Benchmark for Sr2CuO2Br (R-3m)

Lattice constant c
- calculated, DFT-HSE06: 28.67 Å
- calculated, DFT-r2SCAN: 28.32 Å
- calculated, DFT-PBEsol: 28.15 Å
- calculated, DFT (LDA): 27.65 Å
- expt.: 28.511 Å (diffraction)

Volume
- calculated, PET-MAD-S 1.6+D3(BJ) (machine-learned potential): 22 Å³/atom
- calculated, r2SCANh: 22.19 Å³/atom
- calculated, PET-OMAD-S (machine-learned potential): 21.69 Å³/atom
- calculated, DFT-PBE: 22.83 Å³/atom
- calculated, DFT (LDA): 20.83 Å³/atom
- calculated, optB88-vdW: 22.16 Å³/atom
- calculated, PET-OMat-S (machine-learned potential): 22.88 Å³/atom
- calculated, DFT-HSE06: 22.38 Å³/atom
- calculated, optB86b-vdW: 22.13 Å³/atom
- calculated, MACE-MPA-0 (machine-learned potential): 22.75 Å³/atom
- calculated, PBE+U: 22.7 Å³/atom
- calculated, MACE-MPA-0+D3(BJ) (machine-learned potential): 21.98 Å³/atom
- calculated, DFT-r2SCAN: 22.27 Å³/atom
- calculated, DFT-PBEsol: 21.69 Å³/atom
- expt.: 22.21 Å³/atom (diffraction)

Lattice constant a
- calculated, DFT-HSE06: 4.028 Å
- calculated, DFT-PBEsol: 4.015 Å
- calculated, DFT (LDA): 3.958 Å
- calculated, DFT-r2SCAN: 4.043 Å
- expt.: 4.024 Å (diffraction)